First-principles data

ordered Sn₀.₅Si₀.₅C in P4̄m2, tetragonal, +1.5% isotropic strain within the (110) plane by PBE+D3 (remark: doubtful) -> computed minimum direct band gap 1.956 eV
ordered CdS₀.₅Te₀.₅ in P3m1, trigonal, -0.5% [112̄0] uniaxial strain by HSE06 -> computed minimum direct band gap 0.846 eV
YScGaN₃ in I4mm, tetragonal by LDA -> computed minimum direct band gap 0.572 eV
In₃Cu₅O₄ in Pm, monoclinic, 1.5 GPa by SCAN -> computed minimum direct band gap 0.249 eV
ordered Hg₀.₅Zn₀.₅S in P3m1, trigonal, 2 GPa by GLLB-SC -> computed minimum direct band gap 1.117 eV
YSbTe₂Se, sheet by HSE06 -> computed minimum direct band gap 1.607 eV
HfO2 in P42/nmc, -1.2% biaxial strain in the (100) plane by HSE06@PBE -> computed minimum direct band gap 6.548 eV [experiment: unstrained HfO2 (phase not stated): smallest direct gap = 5.9 eV]
Nb₂O₅ in P2/m, monoclinic, uniaxial ε_[010] = -3%, ε_⊥ = 0 by HSE06@PBE -> computed minimum direct band gap 4.555 eV [experiment: unstrained Nb2O5 (orthorhombic T-phase, Pbam): band gap = 3.42 eV (powder, UV-vis spectroscopy)]
Si2N2O in Cmc21, at 20 GPa by HSE06 -> computed minimum direct band gap 7.816 eV
anti-Ruddlesden-Popper Ca₄P₂O, [001]–[110] shear strain: +1.12% by PBE -> computed minimum direct band gap 1.437 eV
KTlAl2F8 in Cmmm, +2% biaxial strain in the (001) plane, other dimensions held by PBEsol -> computed minimum direct band gap 5.853 eV
KLaTiO₄ in P4/nmm, tetragonal, 5 GPa by B3LYP -> computed minimum direct band gap 4.584 eV [experiment: KLaTiO4 (P4/nmm) at ambient pressure: band gap = 4.09 eV (powder)]
MnTe in P6₃/mmc, hexagonal by r²SCAN -> computed minimum direct band gap 0.870 eV [experiment: smallest direct gap = 1.3 eV (NiAs type, approximate)]
ScBiAl₂O₆ in I4̄2m, tetragonal, lattice fixed to that of ScLuAl₂O₆ by PBEsol -> computed minimum direct band gap 2.733 eV
HfSi₄C₅ in R3m, rhombohedral by PBE -> computed minimum direct band gap 1.348 eV
In₃Sc₂AlN₆ in P31m, trigonal by PBE0 -> computed minimum direct band gap 3.397 eV
HfSn2SiO8 in C2/m by HSE06@PBE -> computed minimum direct band gap 3.896 eV
Li₆S₂HI in C2, monoclinic, biaxially strained by +3% in the (001) plane, cell otherwise fixed by HSE06@PBE -> computed minimum direct band gap 4.669 eV
Bi2O2Se in I4/mmm by HSE06@PBE -> computed minimum direct band gap 2.077 eV
Hg₂SnSe₄ in I4̄, tetragonal by RPBE -> computed minimum direct band gap 0.432 eV
ordered Mg₀.₅Zn₀.₅O in C2/m, monoclinic, +3% [010] uniaxial strain by PBE0 -> computed minimum direct band gap 4.420 eV [experiment: Mg0.5Zn0.5O (alloy, P63mc): band gap = 4.5 eV (film)]
Sr₂Bi₂O₅ in P2₁/c, monoclinic, lattice fixed to that of Ba₂Bi₂O₅ by HSE06@PBE -> computed minimum direct band gap 3.215 eV
YScO₃ in R32, rhombohedral by PBEsol -> computed minimum direct band gap 4.355 eV
ordered AlTe₀.₅Se₀.₂₅S₀.₂₅ in P3m1, trigonal, uniaxial ε_[11̄00] = +2%, ε_⊥ = 0 by GLLB-SC -> computed minimum direct band gap 2.575 eV